SnC in P3m1 | PBEsol | N(E) within ~0.2 eV of E$_F$: 0.210 states/eV per atom
ZnSnAsP in I212121, +2.4% uniaxial strain along [100] | M06-SX | theoretical bandgap energy: 1.21 eV
Ca-Ni-Au-Ga compound Ca$_2$NiAu$_3$Ga$_4$ in P$\bar{4}$m2, +1.2% biaxial strain in the (100) plane | HISS | volume: 19.6 Å³ per atom
CoPdGe$_2$Si$_2$ in R$\bar{3}$m | r²SCAN | ρ: 6.695 g/cc | average nearest-neighbour interatomic distance: 2.397 Å | unit-cell parameter a: 3.977 Å | lattice parameter c: 19.93 Å | mean distance d$_{avg}$ of the 8 nearest atoms from the Co site: 2.403 Å
sodium magnesium antimonide (NaMgSb) in P4/nmm, +2% uniaxial strain along [110] | PBEsol | lowest zone-centre optic mode frequency (negative when imaginary): 73.34 cm^-1
Ga2TeSe in P3m1 | rev-vdW-DF2 | lowest zone-centre optic mode frequency (negative when imaginary): 22.27 cm^-1
Co3Ni3Cu in Cm | GAM | N(E) within ~0.2 eV of E$_F$: 1.109 states/eV per atom | spin polarization ratio near the Fermi energy: -75.01 % | maximum local spin moment: 1.858 μB
lead cadmium sulfide (Pb$_2$CdS$_3$) in I4/mmm | r²SCAN | volume: 25.0 Å³ per atom
hexagonal β-CuCNS, -2.4% uniaxial strain along [1-100] | GLLB-SC | theoretical lowest direct band-gap energy E$_{dir}$: 4.090 eV [measured: CuCNS (rhombohedral beta-CuCNS, R3m): smallest direct gap = 3.84 eV (film, UV-vis absorption)]
In$_2$Si$_2$O$_7$ in C2/m, +2% uniaxial strain along [001] | PBEsol | ε$_s$: 9.4
TaCo5Zn4 in P4/mmm, on the lattice of TaPd5Zn4 | r²SCAN | magnetic moment: 0.69 Bohr magnetons per atom
Ti6Al3C2N in P6322, +0.75% biaxial strain in the (0001) plane | r²SCAN | strain along the (0001) plane normal: -0.372 %
Ta-Ru-Co compound Ta$_4$RuCo$_7$ in P2/m, +2.4% biaxial strain in the (001) plane | PBEsol | N(E) within ~0.4 eV of E$_F$: 1.433 states/eV per atom | spin polarization ratio near the Fermi energy: -11.58 % | maximum local spin moment: 0.516 μB | avg. in-plane stress (+ = tension): 9.165 GPa
TeS in P6$_3$/mmc | WC | N(E) within ~0.2 eV of E$_F$: 0.585 states/eV per atom | average electron speed at the Fermi level: 7.771 10⁵ m/s
C$_5$H$_{10}$N$_{10}$O$_2$ in P$\bar{1}$ | r²SCAN+D3(BJ) (remark: doubtful: the cell isn't fully relaxed) | average electron effective mass: 6.22 m0
Hf2PtNiSi4 in Pm | revTPSS (remark: doubtful: it includes the strain energy of another functional's geometry) | formation enthalpy: -0.70 eV atom⁻¹
Ca2Nb2SnGe in Cmcm | LDA | N(E) within ~0.4 eV of E$_F$: 0.658 states/eV per atom
Ta8NiC4S8 in R-3m | PET-OMat-S (machine-learned potential) | volume: 15.3 Å³ per atom
iron titanium sulfide (FeTi$_2$S$_4$) in F$\bar{4}$3m, +3% biaxial strain in the (111) plane | LDA | magnetic moment: 0.00 Bohr magnetons per atom
C12H4N2S2 in P-1 | r²SCAN (remark: doubtful: it includes the strain energy of another functional's geometry) | formation enthalpy: 0.20 eV atom⁻¹
Pb$_7$S$_2$SeTe$_4$ in R3m | HSE06 | theoretical lowest direct band-gap energy E$_{dir}$: 0.947 eV
Rh-Ni compound RhNi$_4$ in I4/mmm, -2% biaxial strain in the (001) plane | PBEsol | magnetic moment: 0.64 Bohr magnetons per atom
Zr-Ta compound ZrTa$_3$ in Fm$\bar{3}$m, on the lattice of TiTa3 | AM05 | N(E) within ~0.2 eV of E$_F$: 1.433 states/eV per atom | average electron speed at the Fermi level: 5.115 10⁵ m/s | G$_H$: 59.17 GPa | polycrystalline Young's modulus (Hill): 163.1 GPa | elastic modulus C$_{11}$: 295.5 GPa | elastic modulus C$_{12}$: 187.5 GPa
ZrSnS$_2$Se$_2$, two-dimensional (2D) nanosheet, -0.5% biaxial strain in its plane | r²SCAN+rVV10 (remark: doubtful) | ionization potential (IP): 6.41 eV